Computed values

VGa (P4/mmm, #123) by r2SCAN => volume per atom 14.4 A^3/atom
claudetite II (arsenious oxide) (P2_1/c, #14) by r²SCAN+D4 => volume per atom 16.8 A^3/atom; vs experimental value: volume 16.56 Å³/atom (diffraction)
Li4FeCr3O8 (P-4m2, #115) by r²SCAN+U => volume per atom 8.6 A^3/atom
Cd2Mn3O8 (C2/m, #12) by PBE => volume per atom 11.6 A^3/atom; vs experimental value: volume 11.22 Å³/atom (diffraction)
Nb3Co5B2 (P4/mbm, #127) by r2SCAN => volume per atom 11.6 A^3/atom
LiZnMn2S4 (Pc, #7) by r2SCAN => volume per atom 20.5 A^3/atom
RbCoVO4 (P6_3, #173) by r²SCAN+U => volume per atom 17.3 A^3/atom
LaIrSe3 (Pnma, #62) by r²SCAN+rVV10 => volume per atom 22.1 A^3/atom
NaCaP (Pnma, #62) by r²SCAN+rVV10 => volume per atom 22.6 A^3/atom
Sr2BiRuO6 (C2/m, #12) by r2SCAN => volume per atom 14.3 A^3/atom
Ca2FeO4 (I4/mmm) by r2SCAN => volume per atom 11.7 A^3/atom
Zr3O (P6_322, #182) by PBEsol => volume per atom 17.4 A^3/atom; vs experimental value: Zr3O (R-3c): volume 17.83 Å³/atom (diffraction)
strontium digermanide (Cmcm, #63) by r2SCAN => volume per atom 26.1 A^3/atom; vs experimental value: SrGe2 (P-3m1): volume 25.11 Å³/atom (diffraction)
UPd2In (Fm-3m, #225) by r2SCAN => volume per atom 20.1 A^3/atom
ferric orthophosphate (Fddd, #70) by r2SCAN => volume per atom 23.2 A^3/atom; vs experimental value: FePO4 (P3121): volume 13.62 Å³/atom (173 K, diffraction)
Zn3Se3·8H2O (P2_1, #4) by r²SCAN+rVV10 => volume per atom 10.0 A^3/atom
YFe3 (R-3m, #166) by r2SCAN => volume per atom 15.8 A^3/atom
K3BAs2 (Immm, #71) by r2SCAN => volume per atom 31.8 A^3/atom
CeFe2Si2 (I4/mmm, #139), NM calculation by r2SCAN => volume per atom 15.1 A^3/atom
Cs2RbNpO5 (P4/mmm, #123) by r2SCAN => volume per atom 21.3 A^3/atom
Be2ReN3 (P6_3/mmc, #194) by r2SCAN => volume per atom 8.2 A^3/atom
UAlSi (P6_3/mmc, #194) by r2SCAN => volume per atom 20.3 A^3/atom
Ba2ThO4 (C2/m, #12) by r2SCAN => volume per atom 20.1 A^3/atom
TlP6Br (Pc, #7) by LDA => volume per atom 22.8 A^3/atom
CsRb2YBr6 (C2/c, #15) by r²SCAN+rVV10 => volume per atom 39.6 A^3/atom
fluorite titanium(IV) oxide by PBE => volume per atom 9.4 A^3/atom; vs experimental value: TiO2 (P42/mnm): volume 10.40 Å³/atom (diffraction)
Re3S3I2Cl (P-1, #2) by PBE => volume per atom 38.2 A^3/atom
W2CCl2 (P-3m1, #164) by r²SCAN+rVV10 => volume per atom 16.6 A^3/atom
SmRu2 (P6/mmm, #191) by PBE => volume per atom 21.6 A^3/atom; vs experimental value: SmRu2 (Fd-3m): volume 18.15 Å³/atom (diffraction)
NaNi2TeO6 (C2, #5) by r2SCAN => volume per atom 12.9 A^3/atom
La3SmAl2 (Pmc2_1, #26) by PBEsol => volume per atom 28.3 A^3/atom
KLiS (P4/nmm, #129) by r²SCANh => volume per atom 21.5 A^3/atom